According to r²SCAN, tetragonal Ga4CO4 (space group I-4) has an enthalpy of formation of -1.5 eV/atom.

According to PBEsol, orthorhombic TiNi2 (space group Cmcm) has an average volume per atom of 12 A^3/atom.

According to PBEsol, monoclinic Mg2TiGeO6 (space group C2/m) has a directionally averaged hole effective mass (harmonic mean) of 0.975 m_0, a polycrystalline shear modulus in the Voigt-Reuss-Hill approximation of 78.03 GPa, an isotropic Young's modulus in the Voigt–Reuss–Hill (VRH) scheme of 203.7 GPa, a Hill-averaged Poisson ratio of 0.305 and a longitudinal wave speed c_L in a polycrystal of 7.714 km s⁻¹.

According to HSE06, rhombohedral Gd2B (space group R-3m) has an enthalpy of formation of 0.1 eV/atom.

According to r²SCAN, monoclinic Pb3Zn2S5 (space group C2/m) has a directionally averaged hole effective mass (harmonic mean) of 0.347 m_0.

According to GFN1-xTB (tight binding), C2GeSi (space group P3m1) has an average volume per atom of 13 A^3/atom.

According to r2SCAN+rVV10, monoclinic NbMnTe4 (space group P2/m) has a net magnetization of 0.7 μB per atom.

At the r2SCAN+D3(BJ) level, orthorhombic AlNbO4 (space group Cmmm) (remark: without LO-TO splitting) shows a maximum zone-center phonon frequency (no LO-TO splitting) of 848 1/cm.

At the MACE-MPA-0 (machine-learned potential) level, trigonal Be3ZnS3Se (space group P3m1) shows a softest optical mode frequency at q = 0 (negative if unstable) of 76.01 1/cm.

At the OFR2 level, orthorhombic RePd2PtO6 (space group Cmmm) shows an enthalpy of formation of -0.7 eV/atom.

At the MACE-MPA-0 (machine-learned potential) level, tetragonal InPtAl5 (space group P4/mmm) shows a softest optical mode frequency at q = 0 (negative if unstable) of 56.23 1/cm.

At the DD-RSH-CAM level, Rb2H2Te (space group C2/c) (+0.8% biaxial strain in the (100) plane) shows a computed band-gap energy of 5.0 eV.

At the HSE06 level, orthorhombic Hf2NbN3 (space group Immm) shows an average volume per atom of 11 A^3/atom.

At the r2SCAN+rVV10 level, rhombohedral Sc2InAlN4 (space group R3m) shows a computed band-gap energy of 1.4 eV.

At the r²SCAN level, Tl6Si5 (space group R-3c) shows a density of states within about 0.4 eV of the Fermi energy of 0.249 states/eV per atom.

At the r²SCAN level, tetragonal Mg4RhNi (space group I422) shows an average volume per atom of 18 A^3/atom.

At the TASK level, orthorhombic LiHfNO (space group Pmmn) shows a computed band-gap energy of 3.1 eV.

According to TM, orthorhombic PdSi (-2% biaxial strain parallel to (001)) has an average volume per atom of 14 A^3/atom. In the lab, unstrained PdSi (Pnma) shows a volume of 14.51 Å³/atom (diffraction).

At the PBEsol+DMFT level, hexagonal BaTiAs2 (space group P6_3/mmc) (+3.6% biaxial strain parallel to (0001)) shows a largest lasting magnetic moment of any d shell in the paramagnetic regime of 0.076 Bohr magnetons, a max. instantaneous d moment of 1.487 Bohr magnetons and a ratio of the quasiparticle effective mass to the band mass of 1.111.

According to r²SCAN, tetragonal LaRuGeN (space group P4/nmm) has a density of states within about 0.2 eV of the Fermi energy of 0.348 states/eV per atom.

According to HSE06, α-SnS (space group Pnma) (-2% uniaxial strain along [001]) has a computed band-gap energy of 1.4 eV. As measured, unstrained SnS (orthorhombic, Pnma) has a band gap of 1.07 eV (ceramic).

At the optB88-vdW level, Ba2PCl (space group R-3m) shows a conduction-band effective mass of 0.48 m_0.

At the HSEsol level, monoclinic CaNb2O6 (space group C2/m) (remark: without LO-TO splitting) shows a maximum zone-center phonon frequency (no LO-TO splitting) of 894 1/cm. In the lab, CaNb2O6 (Pbcn) shows a highest zone-centre phonon of 904 cm⁻¹ (powder, FT-Raman at room temperature).

At the r²SCAN level, trigonal Ca2SrO3 (space group P-3m1) shows a directionally averaged hole effective mass (harmonic mean) of 0.882 m_0, a polycrystalline shear modulus in the Voigt-Reuss-Hill approximation of 72.18 GPa, an isotropic Young's modulus in the Voigt–Reuss–Hill (VRH) scheme of 176.9 GPa, an elastic stiffness c11 of 199.1 GPa and an elastic stiffness c12 of 59.71 GPa.

At the BEEF-vdW level, NiO (space group P3m1) shows a net magnetization of 1.0 μB per atom.

At the PET-MAD-S 1.6 (machine-learned potential) level, stannite Cu2ZnGeSe4 (-1.2% uniaxial deformation along [100]) (remark: without LO-TO splitting) shows a maximum zone-center phonon frequency (no LO-TO splitting) of 250 1/cm.

At the SevenNet-0 (machine-learned potential) level, SrInGe (space group C2/m) shows an average volume per atom of 28 A^3/atom.

At the PBEsol level, hexagonal Ni6Ge2Si (space group P-62m) (-1% biaxial strain parallel to (0001)) shows a relative change in the (0001) interplanar spacing of 2.246 %.

At the PBEsol level, rhombohedral MgCdSSe (space group R3m) (-2.25% biaxial strain parallel to (0001)) shows a strain-induced change in total energy of 7.843 meV/atom and a mean in-plane stress σ_∥ (positive = tensile) of -2.127 GPa.

According to HSE06, tetragonal Hf8Rh2AgAu (space group I4/mmm) (-2% biaxial strain parallel to (110)) has an average volume per atom of 19 A^3/atom.

At the HSE06 level, tetragonal YRu2P2 (space group I4/mmm) shows an enthalpy of formation of -1.3 eV/atom.

According to r²SCAN, monoclinic Sr2Sb2O5 (space group C2/m) has a softest optical mode frequency at q = 0 (negative if unstable) of 44.04 1/cm.